Task: estimate the AM05 result for Y₂SSe₂ (C2/m, #12).
Answer: volume 27 Å³/atom

Q: What does EAM (force field) give for W₃Co (Fm3̄m, #225)?
A: The volume is 15 Å³/atom.

Task: estimate the PET-OMAD-S (machine-learned potential) result for AgPd₄ (R3̄m, #166).
Answer: volume 15 Å³/atom

Task: estimate the AM05 result for Cu₃Ti (Fm3̄m, #225).
Answer: volume 12 Å³/atom

Q: What does GGA-PBEsol give for Zn₂Be₄Se₅Te (P3m1, #156)?
A: The volume is 20 Å³/atom.

Task: estimate the GGA-PBEsol result for Zn₃Mg₂SSe₄ (R3m, #160) ((101̄0) biaxial strain, ε = -3%).
Answer: volume 22 Å³/atom

Q: What does GGA-PBEsol give for antiperovskite SnBa₃O (Pm3̄m, #221)?
A: The volume is 31 Å³/atom.
Measurements on it find a volume of 32.34 Å³/atom (diffraction).

Q: What does EAM (force field) give for Cu₄Ni₅Co (P4/mmm, #123) (uniaxially strained by -1.6% along [100])?
A: The volume is 11 Å³/atom.

Task: estimate the GGA-PBEsol result for Cd₂Ni₃Cu₃ (Pmmm, #47).
Answer: volume 13 Å³/atom

Task: estimate the GGA-PBEsol result for Rh₈V (I4/mmm, #139) (P = 6 GPa).
Answer: volume 13 Å³/atom

Q: What does GGA-PBEsol give for Bi2TaPO8 (P2/c)?
A: The volume is 14 Å³/atom.

Task: estimate the GGA-PBEsol result for HfCu₂Ba₂S₅ (C2/m, #12).
Answer: volume 21 Å³/atom